First-principles data

When PbCl2-type BaBr2 is calculated with r²SCAN, the shear modulus of elasticity is 11 GPa and the Young's modulus is 28 GPa. When Ni4MgO6 (No. 63) is calculated with r²SCAN, the highest magnetic moment on any atom is 1.59 μ_B, the μ_0M_s is 0.00 T, the magnitude of the spin polarisation of the Fermi-level density of states is 0.00 % and the ferromagnetic stabilization energy relative to the lowest competing magnetic order is -42 meV per magnetic atom. We ran HSE on ZnCaSi2P4 (No. 82) and found that its ΔH_f is -0.4 eV atom⁻¹. We ran HSE06+D3 on CdIn2GeAs4 (I-42m) and found that its cell volume per atom is 26 Å³/atom. When a (100)-oriented Fe3VSi2 surface (No. 12) is calculated with r²SCAN, the surface energy is 2.3 J/m². Experiment gives SmNaGeO4 (Pna21) a volume of 14.31 Å³/atom (diffraction). When SmNaGeO4 (No. 62) is calculated with HSE, the cell volume per atom is 15 Å³/atom. When the (113) surface of Hf2ZrAs (Cmcm) is calculated with r²SCAN, the electron work function is 3.6 eV. When Na2GaBO4 (I-4) is calculated with r²SCAN, the ΔH_f is -2.2 eV atom⁻¹. We ran r²SCAN+rVV10 on TlPt3As (No. 99) and found that its total magnetic moment per atom is 0.0 μB per atom. When Zn2CuRu (No. 123) is calculated with r²SCAN, the shear modulus of elasticity is 78 GPa and the Young's modulus is 204 GPa. We ran r²SCAN on Cu3Mg2Y3 (No. 63) and found that its cell volume per atom is 22 Å³/atom. We ran r²SCAN on a (201)-oriented Zr3Ge surface (No. 86) and found that its electron work function is 3.5 eV. We ran TASK on Ca2BaO3 (No. 164) and found that its calculated offset of the lowest direct gap above the band gap from the TASK meta-GGA is 0.19 eV. When W2V3O12 (No. 60) is calculated with r²SCAN, the density ρ is 4.39 g/cm³, the ΔE vs. competing phases is 66 meV/atom, the E_coh per atom is 6.19 eV atom⁻¹ and the total density of states (TDOS) at E_F is 0.18 per eV per atom. We ran r²SCAN+rVV10 on Ti2Sm2O5S2 (No. 139) and found that its density ρ is 5.36 g/cm³ and its ΔE vs. competing phases is -36 meV/atom. We ran r²SCAN on PtRh2Sm (No. 166) and found that its ΔH_f is -0.8 eV atom⁻¹. We ran r²SCAN on Co2Y13 (No. 2) and found that its highest magnetic moment on any atom is 0.22 μ_B, its μ_0M_s is 0.00 T, its magnitude of the spin polarisation of the Fermi-level density of states is 0.00 % and its ferromagnetic stabilization energy relative to the lowest competing magnetic order is -7 meV per magnetic atom. We ran rev-vdW-DF2 on InBa4O (No. 63) and found that its ΔH_f is -1.1 eV atom⁻¹. We ran HSE06 with spin-orbit coupling where it matters, at 300 K on ZnCd2O3 (No. 36) (carriers: electrons) and found that its conduction-band DOS effective mass from HSE06 is 0.19 m0. When Ru3Ba2O8 (No. 12) is calculated with HSE, the calculated VBM–CBM gap is 1.9 eV. We ran HSE06, as a correction to r²SCAN+rVV10 on a (110)-oriented γ-MoBi2O6 surface and found that its ionization potential from the HSE06 hybrid functional is 6.96 eV and its hybrid-functional (HSE06) electron affinity at the most stable facet is 3.85 eV. We ran r²SCAN on Al2InDy5 (No. 140) and found that its cell volume per atom is 27 Å³/atom. We ran r²SCAN on RhZr3N (No. 63) and found that its density ρ is 7.70 g/cm³, its ΔE vs. competing phases is -6 meV/atom, its E_coh per atom is 6.66 eV atom⁻¹ and its total density of states (TDOS) at E_F is 0.52 per eV per atom. We ran r²SCAN+U on Ti2Ga2Mg2O9 (No. 165) (spin-unpolarized) and found that its cell volume per atom is 10 Å³/atom. We ran r²SCAN on InPd5Se2 (No. 139) and found that its density ρ is 8.81 g/cm³, its ΔE vs. competing phases is 17 meV/atom, its E_coh per atom is 3.92 eV atom⁻¹ and its total density of states (TDOS) at E_F is 0.45 per eV per atom. We ran r²SCAN on Sn3O4 (P42/mbc) and found that its total magnetic moment per atom is 0.0 μB per atom. When a neutral O-site vacancy in 4H-RhBaO3 is calculated with r²SCAN, the vacancy-induced Δμ_tot is -0.03 μ_B. We ran HSE on a neutral O-site vacancy in LaSr2SbO6 (No. 14) and found that its vacancy-induced Δμ_tot is 0.00 μ_B. We ran DD-r²SCANH with spin-orbit coupling on Ba3Zr2O7 (I4/mmm) and found that its calculated VBM–CBM gap is 5.7 eV. When Li18Ta18CO36 (P-6m2) (no spin) is calculated with r²SCAN, the cell volume per atom is 10 Å³/atom. When V12O29 (No. 12) is calculated with r²SCAN+U, the ΔH_f is -2.3 eV atom⁻¹. We ran r²SCAN on a (211)-oriented MnW2B2 surface (No. 127) and found that its surface energy is 3.2 J/m².